crystal	symmetry	case	functional	remark	result	measured
tetragonal Al2GaP2As	I4mm, no. 107	-	LDA	-	enthalpy of formation -0.25 eV/atom	-
tetragonal Fe3B	I-42m, no. 121	-	OFR2	doubtful: it includes the strain energy of another functional's geometry	enthalpy of formation -0.19 eV/atom	-
CuSnO2	C2/m	-4.5% biaxial strain in the (010) plane	rVV10	-	max. atomic spin moment ms 0.510 μB; ΔE vs. the undeformed cell 22.47 meV atom⁻¹; mean in-plane stress σ∥ (positive = tensile) -4.893 GPa	-
Pb6SSe4Te	P3m1	-	PET-OMat-S (machine-learned potential)	-	enthalpy of formation -0.53 eV/atom	-
orthorhombic CsNpCuS3	Cmcm, no. 63	+3% [010] uniaxial strain	PBEsol	-	distance from sulfur to the furthest atom in its first coordination sphere 2.642 angstrom; mean strain normal to the load axis -0.431 %	-
tetragonal Ti2Pd2Co2ZnAl	P-4m2, no. 115	-	PBEsol	-	mean density of states in a window of roughly ±0.2 eV centred on EF 0.481 states/eV per atom; modulus of rigidity (Hill average) 64.64 GPa; Young's modulus (Voigt–Reuss–Hill average) 173.8 GPa; stiffness matrix element C11 219.4 GPa; stiffness matrix element C12 174.1 GPa; stiffness matrix element C13 161.6 GPa	-
Ba2Cd2Sb2O	I4/mmm	-	SevenNet-l3i5 (machine-learned potential)	-	modulus of rigidity (Hill average) 7.23 GPa; Young's modulus (Voigt–Reuss–Hill average) 20.35 GPa; stiffness matrix element C11 41.96 GPa; stiffness matrix element C12 39.30 GPa; stiffness matrix element C13 28.15 GPa; stiffness matrix element C33 51.65 GPa	-
Ni3GeS4	Pmm2	-	r2SCAN+rVV10	-	volume 16.4 A^3/atom	-
rhombohedral InGaSSe	R3m, no. 160	biaxially strained by -0.8% in the (0001) plane	HSE06+D3	-	calculated minimum direct band gap 1.758 eV; ΔE vs. the undeformed cell 1.281 meV atom⁻¹; mean in-plane stress σ∥ (positive = tensile) -0.901 GPa	-
C6H4BClF3NO2	C2/c	-	rVV10	-	enthalpy of formation -0.82 eV/atom	-
cubic TiTaMn4	F-43m, no. 216	-	PBEsol	-	enthalpy of formation -0.29 eV/atom	-
hexagonal NbB2	-	-	HSE06	-	volume 9.1 A^3/atom	-
monoclinic PdAuAg2Si6	P2, no. 3	-	r²SCAN	-	enthalpy of formation 0.20 eV/atom	-
tetragonal CuReO4	I41cd, no. 110	-	PBE0	-	volume 15.9 A^3/atom	-
orthorhombic Ba4AsI5	Immm, no. 71	-	PBEsol	-	θD from the mean sound velocity 128.1 K	-
hexagonal Pd5Mg	P-62m, no. 189	-	MACE-MPA-0 (machine-learned potential)	-	enthalpy of formation -0.33 eV/atom	-
rhombohedral GaCoF6	R-3, no. 148	-1.5% [0001] uniaxial strain	r²SCAN	doubtful: the run may have ended in a false, metastable or unconverged electronic or spin state	mean density of states in a window of roughly ±0.2 eV centred on EF 0.648 states/eV per atom	-
orthorhombic Ta2W3N5	Amm2, no. 38	-	SCAN	-	calculated bandgap energy 0.00 eV	-
monoclinic Nb2V2Pt	Cm, no. 8	-	LDA	-	mean density of states in a window of roughly ±0.4 eV centred on EF 1.171 states/eV per atom	-
tetragonal Sr2Pt3LiAs4	P-4m2, no. 115	-	r2SCAN+SOC	-	volume 20.0 A^3/atom	-
monoclinic NbCr2Se5S	Cm, no. 8	-0.5% [010] uniaxial strain	rev-vdW-DF2	-	distance from selenium to the furthest atom in its first coordination sphere 2.611 angstrom; mean strain normal to the load axis 0.122 %	-
monoclinic C10H2Cl2O2S2	P21/c, no. 14	at p = 6 GPa	r2SCAN+D3(BJ)	-	calculated bandgap energy 0.35 eV	-
orthorhombic ordered SnSe0.5Te0.5	Pmn21, no. 31	in the unit cell of Ge2SeTe	r2SCAN+rVV10	-	mean NN distance 2.804 angstrom; average distance from the Sn site to its 3 nearest neighbors 2.824 angstrom	-
cubic CoPtPdCu	F-43m, no. 216	-	HSE06	-	enthalpy of formation -0.30 eV/atom	-
orthorhombic Mn3PtPdNi7	Pmmm, no. 47	at p = 3 GPa	PBEsol	-	distance from palladium to the furthest atom in its first coordination sphere 2.637 angstrom; relative volume change -1.330 %	-
trigonal SrMgHg2In2	P-3m1, no. 164	-	HSE06	-	enthalpy of formation -0.33 eV/atom	-
tetragonal Cu2BiInSe4	I-42m, no. 121	-	LDA	-	electron effective mass m* 0.50 m_0	-
orthorhombic SrSnO3	Imma, no. 74	biaxially strained by +1% in the (100) plane	r²SCAN	-	threshold energy for strong absorption (10 per micrometer) 3.852 eV; spectral reflectance at 589 nm 11.77 %; refractive index at 589 nm 2.045; imaginary part of the refractive index at 589 nm 0.000; refractive index at 193 nm 2.304; imaginary part of the refractive index at 193 nm 0.369	-
tetragonal Hf2Rh	I4/mmm, no. 139	-	SevenNet-0 (machine-learned potential)	without LO-TO splitting	highest phonon wavenumber at q = 0 (without LO–TO splitting) 131 cm^-1	-
beta-ZrSi	Cmcm, no. 63	-2% [001] uniaxial strain	r²SCAN	-	volume 17.5 A^3/atom	unstrained ZrSi (Cmcm): volume 17.49 Å³/atom (diffraction)
tetragonal VMoFe	P4/nmm, no. 129	-	PBEsol	-	mean density of states in a window of roughly ±0.2 eV centred on EF 0.650 states/eV per atom; spin polarization P close to the Fermi level -2.56 %; max. atomic spin moment ms 1.948 μB; magnetocrystalline anisotropy energy (MAE, easy axis positive) -0.045 meV atom⁻¹; magnetocrystalline anisotropy energy density (positive for an easy axis) -0.557 MJ/m³; atomic orbital magnetic moment (most magnetic element) 0.042 μB	-
monoclinic SnPt3Te8	P2/m, no. 10	biaxially strained by -4.5% in the (010) plane	TASK	-	mean density of states in a window of roughly ±0.4 eV centred on EF 0.297 states/eV per atom	-